Calculated properties

At the r2SCAN meta-GGA level, Na2PtIr2S6 (space group C2/m) shows a calculated E<sub>gap</sub> of 1.1 eV.
According to HSE06 hybrid DFT, NaGaH<sub>4</sub> (space group Cmcm) has a calculated E<sub>gap</sub> of 5.9 eV.
At the HSE06 hybrid DFT level, Mn<sub>3</sub>Sn<sub>3</sub>Te<sub>2</sub>O<sub>16</sub> (space group Cm) shows a calculated E<sub>gap</sub> of 1.4 eV.
At the HSE06 hybrid DFT level, K<sub>3</sub>AsF<sub>6</sub> (space group P2<sub>1</sub>/c) shows a calculated E<sub>gap</sub> of 6.0 eV.
According to r2SCAN meta-GGA, NaClF2 (space group R-3m) has a calculated E<sub>gap</sub> of 2.8 eV.
In the lab, Tl2CdSnSe4 (I-42m) shows a band gap of 1.39 eV (optical). According to HSE06 hybrid DFT, Tl2CdSnSe4 (space group I-42m) has a calculated E<sub>gap</sub> of 1.1 eV.
At the HSE06 hybrid DFT level, CeIrH<sub>4</sub> (space group C2/c) shows a calculated E<sub>gap</sub> of 2.1 eV.
At the HSE06 hybrid DFT level, FrCdCmSe<sub>3</sub> (space group Cmcm) shows a calculated E<sub>gap</sub> of 2.9 eV.
According to r2SCAN+rVV10, NaAgBiBr<sub>5</sub> (space group C2/c) has a calculated E<sub>gap</sub> of 2.7 eV.
According to HSE06 hybrid DFT, Sr2ScRhO5 (space group Cmc21) has a calculated E<sub>gap</sub> of 2.9 eV.
According to r2SCAN+rVV10, Cs<sub>3</sub>K<sub>3</sub>GeI<sub>8</sub> (space group R-3m) has a calculated E<sub>gap</sub> of 3.3 eV.
At the r2SCAN meta-GGA level, Rb<sub>2</sub>AgF<sub>3</sub> (space group C2/c) shows a calculated E<sub>gap</sub> of 2.9 eV.
According to HSE06 hybrid DFT, BiSe2 (space group C2/m) has a calculated E<sub>gap</sub> of 1.0 eV.
According to r2SCAN meta-GGA, Y2TaPt4Ga3 (space group P-4m2) has a calculated E<sub>gap</sub> of 0.0 eV.
According to HSE06 hybrid DFT, K<sub>2</sub>Se<sub>2</sub> (space group P-62m) has a calculated E<sub>gap</sub> of 1.7 eV.
At the HSE06 hybrid DFT level, Ca<sub>3</sub>BiMn<sub>4</sub>O<sub>12</sub> (space group Pm) shows a calculated E<sub>gap</sub> of 0.0 eV.